DFT results

At the PBE level, Ga3AlO6 (Cm) (at 2.5 GPa) shows a calculated smallest direct gap of 2.625 eV. Experimentally, Al0.5Ga1.5O3 (alloy, monoclinic beta, C2/m) has a band gap of 5.15 eV (film, XPS energy loss onset).
At the HSE06@PBE level, MgSO4 (I-4) shows a calculated smallest direct gap of 7.447 eV.
According to PBEsol, Pb5Se2Te3 (C2/m, #12) ((001) plane strained biaxially by +0.5%) has a calculated smallest direct gap of 0.399 eV.
At the rVV10 level, WMo3Se2Te6 (P3m1, #156) (under uniaxial strain of -0.75% in the [0001] direction) shows a calculated smallest direct gap of 0.879 eV.
According to PBE0@PBE, aluminium phosphide (F-43m, #216) (at the lattice parameters of AlAs) has a calculated smallest direct gap of 3.535 eV. Measurements on unstrained AlP (zincblende, F-43m) find a smallest direct gap of 3.62 eV (298 K).
According to r2SCAN, Sc3AlN4 (I4/mmm) (+0.5% biaxial strain in the (001) plane) has a calculated smallest direct gap of 0.776 eV.
At the r2SCAN level, GeSi2 (Cm, #8) shows a calculated smallest direct gap of 1.239 eV.
At the WC level, a sheet of HfO2 (+1.2% biaxial strain in its plane) shows a calculated smallest direct gap of 4.922 eV.
At the GW (G0W0 from LDA) level, zincblende indium(III) phosphide (F-43m, #216) shows a calculated smallest direct gap of 1.386 eV. In the lab, it shows a band gap of 1.35 eV (sphalerite, at Γ).
At the HSE06 level, ScTlS2 (P63/mmc) (-1% biaxial strain in the (10-10) plane) shows a calculated smallest direct gap of 2.545 eV.
At the PW91 level, CaMgS2 (R-3m) shows a calculated smallest direct gap of 3.544 eV.
At the HSE06@PBE level, W2TeO9 (Cmmm) (at 2.5 GPa) shows a calculated smallest direct gap of 3.090 eV.